Computed values

Task: estimate the GGA-PBEsol result for N6Nb2Ta3V (P-6, No. 174) (uniaxial strain ∥ [0001]: -1%).
Answer: volume per atom 11 Å³ per atom

Task: estimate the GGA-PBEsol result for HgZn5S4Se2 (Cm).
Answer: calculated energy gap 0.8 eV

When TaS2 (P63/mmc) is measured, the formation enthalpy is -354 kJ/mol (powder, Kubaschewski's thermochemical tables).
Task: estimate the PET-OMAD-S (machine-learned potential) result for 2H-TaS2 (P63/mmc) (remark: doubtful: it includes the strain energy of another functional's geometry).
Answer: formation energy -1.1 eV/atom

Q: What does GGA-PBEsol give for AlGa3N4 (P-43m, No. 215) ((001) in-plane biaxial strain of +0.8%)?
A: The lowest optical-branch frequency at the BZ center (negative for an imaginary mode) is 188.7 1/cm.